Simulation summary

| compound | space group | experiment | theory | mean atomic volume [A^3/atom] |
|---|---|---|---|---|
| lead(II) fluoride | Fm-3m | volume 18.02 Å³/atom (diffraction) | revTPSS | 17 |
| Cu3Au-type PdAu3 | - | - | BLYP | 19 |
| ZrSnS3 | Pnma | volume 23.63 Å³/atom (295 K, diffraction) | revPBE+D3 | 22 |
| TlInP2Se6 | P-1 | volume 26.06 Å³/atom (175 K, diffraction) | r²SCAN+D4 | 27 |